First-principles data

GeLu4Se3 in I4/mmm by DFT (r2SCAN) -> shear modulus 55 GPa, Young's modulus 135 GPa
BaEuO2 in R-3m by DFT (r2SCAN) (remark: the magnetic order is undecided) -> net moment 0.00 μB per atom
Bi3O2Se3 in I4/mmm by HSE06 with spin-orbit coupling -> calculated band gap 0.38 eV
YRu2O6 in P-31m by DFT (r2SCAN) -> net moment 0.00 μB per atom
AsPt3Tl in P4mm by r2SCAN+rVV10 -> bulk modulus 144 GPa
GaMg3Pt4 in I4/mmm by DFT (r2SCAN) -> calculated band gap 0.00 eV
In3N2Zr7 in Cmmm, Ag at infinite dilution by DFT (r2SCAN) -> heat of solution of Ag -0.16 eV, heat of solution of Ag at saturation -0.12 eV, change of volume by one atom of Ag -2.8 Å³
Ruddlesden-Popper Ba2ZrO4 in I4/mmm by G0W0 from r2SCAN, before the exciton -> calculated band gap by G0W0, before the exciton 5.20 eV
LaO11Sr2Ta3 in Imm2 by the study of doping limits (r2SCAN, against HSE06's band edges) -> p-type doping limit above the valence-band top 2.25 eV
alpha-Ga4GeO8 in C2/m by DFT (r2SCAN) (remark: no self-trapped carrier was found) -> electron self-trapping energy 0.00 eV, self-trapping energy of an electron on a metal or metalloid 0.00 eV
Pb5SeTe4 in I4/mmm by r2SCAN+rVV10 -> shear modulus 28 GPa, Young's modulus 69 GPa
BaCaIn6O12Sr in P-6 by hybrid DFT (HSE06) -> calculated band gap 3.55 eV
Cu2HgSeSiTe3 in Cm by r2SCANh -> volume 26.5 Å³ per atom
Pb15TaTe24 in P1 by r2SCAN+rVV10 (remark: the magnetic order is undecided) -> net moment 0.03 μB per atom
KCuZrS3 in Cmcm by hybrid DFT (HSE06) -> calculated band gap 1.54 eV [measured: band gap = 1.4 eV (powder, diffuse reflectance)]
Ni15Sb4Ta in P4/mmm by DFT (r2SCAN) -> density 10.29 g/cm³, energy above competing phases 36 meV/atom, cohesive energy 4.53 eV/atom, states at Fermi level 0.68 per eV per atom